Simulation summary

crystal & symmetry & case & method & remark & result & lab value \\
\hline
monoclinic K$_{2}$Co(CO$_{3}$)$_{2}$ & P2$_{1}$, #4 & - & r2SCAN+rVV10 & - & largest atomic moment 2.57 μB; magnetisation 0.00 T & - \\
LaCo3Cu2 & P6/mmm & - & r2SCAN & - & formation energy 0.0 eV/atom & - \\
Ba2TiMoO6 & Fm-3m & - & r2SCAN & - & largest atomic moment 0.82 μB; magnetisation 0.00 T; size of the spin polarisation at Fermi level 0.0 %; lead of parallel spins over the best other order -79 meV per magnetic atom & - \\
monoclinic Cs$_{2}$GeSe$_{3}$ & C2/m, #12 & - & r2SCAN & - & formation energy -1.1 eV/atom & - \\
Fe4Co5Ge3 & Imm2 & double counting: fixed, kelvin: 600 & PBEsol+DMFT at 600 K with a fixed double counting & - & magnetic ions' share of the states at the poorer edge of the gap by DMFT, taken as 0 if there is no gap or a wide band sets it 0.0 % & - \\
orthorhombic Cs$_{2}$LiAs & Cmcm, #63 & - & r2SCAN & - & volume 38 Å³/atom & - \\
rhombohedral Ca$_{5}$Ti$_{3}$F$_{16}$ & R$\bar{3}$m, #166 & - & r2SCAN & the magnetic order is undecided & largest atomic moment 1.47 μB; magnetisation 0.23 T & - \\
YCuTe2 & P3m1 & - & r2SCAN+rVV10 & - & bulk modulus 57 GPa & - \\
hexagonal RbVI$_{3}$ & P6$_{3}$/mmc, #194 & - & PBE & - & volume 39 Å³/atom & RbVI3 (P63cm): volume = 37.76 Å³/atom (diffraction) \\
Sn2Mo3O8 & R3m & - & r2SCAN+rVV10 & - & volume 15 Å³/atom & - \\
rhombohedral PdBe$_{3}$B & R3m, #160 & - & r2SCAN & - & magnetic moment 0.0 μB/atom & - \\
orthorhombic BaCeO$_{3}$ (barium cerate) & Pnma, #62 & - & HSE06 & - & calculated least direct gap 4.13 eV & band gap = 3.2 eV (perovskite) \\
monoclinic Ni$_{3}$V$_{2}$S$_{6}$ & C2/m, #12 & - & r2SCAN & - & largest atomic moment 1.36 μB; magnetisation 0.14 T; lead of parallel spins over the best other order -148 meV per magnetic atom & - \\
KNi2F6 & I-4m2 & - & HSE06 & - & density 3.78 g/cm³; energy above competing phases 72 meV/atom & - \\
trigonal RbLuS$_{2}$ & P$\bar{3}$m1, #164 & - & r2SCAN+rVV10 & - & density 5.19 g/cm³; cohesive energy 4.98 eV/atom & - \\
tetragonal SmBiO & P4/nmm, #129 & - & r2SCAN & - & density 9.12 g/cm³; energy above competing phases 75 meV/atom; states at Fermi level 0.15 per eV per atom & - \\
RbScSiO4 & I-4 & - & r2SCAN & - & density 2.79 g/cm³; energy above competing phases 33 meV/atom; cohesive energy 6.07 eV/atom & - \\
schafarzikite-type zinc antimonite & - & no spin & r2SCAN+U & - & formation energy -1.6 eV/atom & - \\
monoclinic LiH$_{4}$BO$_{4}$ (lithium metaborate dihydrate) & C2, #5 & - & r2SCAN+rVV10 & - & formation energy -1.6 eV/atom & LiH4BO4 (Pbca): formation enthalpy = -1627.5 kJ/mol \\
Sc2NiPtP2 & Pmn21 & - & r2SCAN & - & calculated band gap 0.0 eV & - \\
tetragonal K$_{4}$Ca$_{2}$As$_{2}$Te & I4/mmm, #139 & - & r2SCAN+rVV10 & - & magnetic moment 0.0 μB/atom & - \\
Nd2CrN3S & P4/nmm & - & r2SCAN & 4f moments left out & magnetic moment 0.0 μB/atom & - \\
RbBi2F7 & Cmm2 & - & HSE06 & - & volume 19 Å³/atom & - \\
wolframite indium niobate & - & - & GW (G0W0@r2SCAN) & - & calculated band gap 5.1 eV & - \\